Simulation summary

Formula & Symmetry & Case & measured & Theory & Result \\
\hline
theta-Al2O3 & C2/m & (100) surface, 22.9 Å film & Al2O3 (phase not stated): mean surface energy 0.9 J/m² & PBEsol & γ_surf 0.8 J/m^2 \\
TiSnF8 & Cmmm & Bi substituting for Ti, 1 in 4 & - & PET-OMat-S+D3(BJ) (machine-learned potential) & ΔE_sub 6.9 eV \\
In2Ga2AlAs5 & Cm & neutral Al-on-Ga antisite (site 2 of 2), 30-atom cell, from the pure elements & - & LDA & formation energy E_f -0.3 eV \\
monoclinic GaAlO3 & - & (100) slab, 5.9 Å thick & GaAlO3 (alloy, R-3c): band gap 6.45 eV (film, XPS energy-loss onset) & LAK & computed smallest direct gap 3.728 eV \\